Calculated properties

Formula, Symmetry, Case, Method, Remark, Result, observed
RbNbS₃, "Amm2, no. 38", -, PBEsol, -, wavenumber of the lowest-lying optical phonon at the Brillouin zone centre (negative if imaginary) 80.44 1/cm, -
SrTiO₃, "Pm3̄m, no. 221", on the lattice of SrFeO3, r2SCAN, -, Poisson's ratio (Hill) 0.256; isotropic aggregate VP 9.031 km s⁻¹; vt (polycrystal) 5.173 km s⁻¹; Debye temperature from elastic wave velocities 763.0 K, "SrTiO3 (perovskite, Pm-3m): longitudinal speed of sound = 8.03 km/s (isotropic aggregate value), transverse speed of sound = 4.77 km/s (isotropic aggregate); unstrained SrTiO3 (Pm-3m): Poisson's ratio = 0.24, Debye temperature = 490 K"
Ga₄NP₃, "P4̄m2, no. 115", +2.25% shear strain between [100] and [001], revPBE+D3(BJ), -, conduction-band effective mass 0.10 m_0, -
Ti₂Nb₃VN₆, "Cm, no. 8", -, WC, -, net magnetic moment μ 0.03 Bohr magnetons per atom, -
Li₂SnF₆, "P3̄1m, no. 162", -, GW (G0W0 from PBE), -, computed minimum direct energy gap 9.179 eV, -
KLaNb₂O₆, "P4/mmm, no. 123", -, r2SCAN, -, ρ_calc 5.821 g/cm^3; ⟨dNN⟩ 2.170 Å; length of lattice vector a 4.047 Å; lattice constant c 8.010 Å; Nb-site bond length averaged over the 6 nearest neighbours 2.021 Å, -
NiCu₅, "C2/m, no. 12", -2% biaxial strain in the (001) plane, PBEsol, -, D(E) averaged from about 0.2 eV below to about 0.2 eV above EF 0.405 states/eV per atom; elastic strain energy 12.75 meV per atom, -
Li₂F, "P3̄m1, no. 164", on the lattice of Ag2F, PBE, -, wavenumber of the lowest-lying optical phonon at the Brillouin zone centre (negative if imaginary) 77.09 1/cm, -
ordered Sn₀.₅Ge₀.₅Bi₂Te₄, -, "2D sheet, +2% uniaxial strain along a shortest lattice vector", PBE, -, computed minimum direct energy gap 0.864 eV, -
MgSc2S4, Fd-3m, started as Fd-3m, PET-OMat-S (machine-learned potential), -, total-energy difference E − E_I41/amd 0.000 meV per atom, -
TiMo₂TaS₈, "Pmm2, no. 25", -, r2SCAN, -, D(E) averaged from about 0.4 eV below to about 0.4 eV above EF 0.443 states/eV per atom, -
CrFeO₃, "R3c, no. 161", -, PBE, -, computed minimum direct energy gap 0.583 eV, "CrFeO3 (alloy, R-3c): band gap = 1.67 eV (diffuse reflectance at room temperature)"
Au₂Ge, "Fd3̄m, no. 227", -, r2SCAN, -, cell volume per atom 19.7 Å^3/atom, -
MgNiO₂, "R3̄m, no. 166", -, PBEsol, -, net magnetic moment μ 0.50 Bohr magnetons per atom, -
ordered ZnS₀.₅Se₀.₅, "R3m, no. 160", -, PBEsol, -, E_form -0.73 eV/atom, -
CuBr₂, "P3̄m1, no. 164", -, r²SCAN+rVV10, -, cell volume per atom 23.3 Å^3/atom, "CuBr2 (C2/m): volume = 25.58 Å³/atom (293 K, diffraction)"
ordered GaP₀.₂₅As₀.₇₅, "Pc, no. 7", -, GFN1-xTB (tight binding), -, energy per atom referenced to the Pmm2 atomic arrangement -0.256 meV per atom, -
MnCoAgSn, "F4̄3m, no. 216", -, SevenNet-l3i5 (machine-learned potential), without LO-TO splitting, highest optical phonon frequency at Γ 162 1/cm, -
NbVMn, "Imma, no. 74", -, MACE-MPA-0 (machine-learned potential), -, cell volume per atom 14.4 Å^3/atom, -
CuPt-type In₀.₅Ga₀.₅As, -, -, WC, -, cell volume per atom 26.0 Å^3/atom, -
ordered Cd₀.₅Hg₀.₅S, "P3m1, no. 156", -, PET-OMat-S (machine-learned potential), -, wavenumber of the lowest-lying optical phonon at the Brillouin zone centre (negative if imaginary) 32.80 1/cm, -
ordered In₀.₄Ga₀.₄Al₀.₂As, "R3m, no. 160", R3m order with 29% unlike pairs, MACE-MPA-0 (machine-learned potential), -, cell volume per atom 26.0 Å^3/atom, -
BiNbI₈, "C2/m, no. 12", -, HSE03, -, computed energy gap 0.49 eV, -
BaAl₂ZrO₆, "R32, no. 155", -, MACE-MPA-0+D3(BJ) (machine-learned potential), -, E_form -3.08 eV/atom, -
LaAs, "P6₃/mmc, no. 194", started as wurtzite, PBEsol, -, ρ_calc 5.096 g/cm^3; ⟨dNN⟩ 2.972 Å; length of lattice vector a 5.147 Å; lattice constant c 6.073 Å; minimum La–neighbor distance d_min 2.972 Å, -
ordered AlSb₀.₅As₀.₅, "P4̄m2, no. 115", -, PBE, -, E_form -0.29 eV/atom, -
Ga₄N₂PAs, "P3m1, no. 156", +1.5% uniaxial strain along [0001], PBE, -, computed energy gap 0.00 eV, -
ordered Sn₀.₅Si₀.₅O₂, "P4̄2₁m, no. 113", on the lattice of SnGeO4, LDA, -, orientationally averaged effective hole mass (harmonic average) 1.604 m_0, -
AuNi₆Al, "P4/mmm, no. 123", -, EAM (force field), -, second-order elastic constant C44 67.82 GPa; Poisson's ratio (Hill) 0.337; isotropic aggregate VP 4.371 km s⁻¹; vt (polycrystal) 2.169 km s⁻¹; Debye temperature from elastic wave velocities 314.2 K, -
ordered FeS₀.₂₅Te₀.₇₅, "Pmm2, no. 25", +2% biaxial strain in the (100) plane, r2SCAN, -, D(E) averaged from about 0.2 eV below to about 0.2 eV above EF 0.634 states/eV per atom; DOS spin polarization near EF 15.60 %; maximum spin magnetic moment on a single atom 2.630 μB, -
Pb4ICl7, Pm, -, LDA, without LO-TO splitting, highest optical phonon frequency at Γ 216 1/cm, -
Cd₂HgS₃, "P3m1, no. 156", -, Stillinger-Weber (force field), -, bulk modulus B 63 GPa, -